PrPdIn2 (I4mm): theory against experiment

Volume: lab: 22.60 Å³/atom (diffraction) | calculated: r²SCAN 23.19 Å³/atom